Simulation summary

## Ca2 Cd1 O6 Te1 (Fm$\bar{3}$m, cubic)
r²SCAN+rVV10 results
theoretical band gap: 2.54 eV
experiment: Ca2 Cd1 O6 Te1 (P21/c): band gap = 3.9 eV (powder, diffuse reflectance)

## Zn2Ga2Sn (P-3m1), on the lattice of Au2Ga2Sn
HSE06 results
theoretical band gap: 0.00 eV

## HfFeNiSi2 (I-4m2), -2.4% uniaxial strain along [001]
N12-SX results
theoretical band gap: 0.00 eV

## Rh2O3(II)-type gallium(III) oxide, +2% [001] uniaxial strain
DD-r²SCANH results
theoretical band gap: 5.33 eV
experiment: unstrained Ga2O3 (C2/m): band gap = 4.8 eV (approximate)

## O4 Sn1 Zr1 (Cmmm, orthorhombic)
LDA results
theoretical band gap: 2.05 eV

## Hg6 S1 Se1 Te4 (C2, monoclinic)
HSE06 results
theoretical band gap: 1.55 eV

## As1 Cd1 P1 (C2, monoclinic)
PBE0 results
theoretical band gap: 1.84 eV

## Nb1 Ni2 Ti1 Zn2 (P$\bar{3}$m1, trigonal)
HSEsol+SOC results
theoretical band gap: 0.00 eV

## TaRh (P4/mmm), on the lattice of TaPt
BEEF-vdW results
theoretical band gap: 0.00 eV
experiment: unstrained TaRh (phase not stated): band gap = 0 eV (a metal, no gap)

## O4 Rh1 Sc1 Zn1 (Imma, orthorhombic), biaxially strained by +0.75% in the (100) plane
HISS results
theoretical band gap: 3.70 eV

## 3R-molybdenum ditelluride, under 3 GPa
B1WC results
theoretical band gap: 1.23 eV
experiment: MoTe2 (phase not stated) at ambient pressure: band gap = 1.0 eV (bulk)

## V3Ta2WC6 (P4mm)
HSE06 results
theoretical band gap: 0.00 eV